Simulation summary

| Formula | Space group | Case | expt. | Method | Cell volume per atom [Å³/atom] |
|---|---|---|---|---|---|
| CuAu-ordered GaAlN2 | - | at 12 GPa | - | PET-OMat-S (machine-learned potential) | 11 |
| rocksalt TiN | Fm-3m | +1% biaxial strain in the (111) plane | unstrained TiN (Fm-3m): volume = 9.51 Å³/atom (diffraction) | GFN1-xTB (tight binding) | 9 |
| SiSn | Cm | at 3 GPa | - | r2SCAN | 26 |
| SnS2 | Fd-3m | -3.6% uniaxial strain along [001] | - | LDA | 22 |
| Sc2YGaN4 | R3m | - | - | r2SCAN | 12 |
| Hf2Pt2ZnHg | P-1 | - | - | MACE-MPA-0 (machine-learned potential) | 18 |
| CsLuO2 | P63/mmc | - | - | r²SCAN+D3(BJ)-ATM | 18 |
| Y2Hf2GeSi | P4mm | - | - | PBEsol | 22 |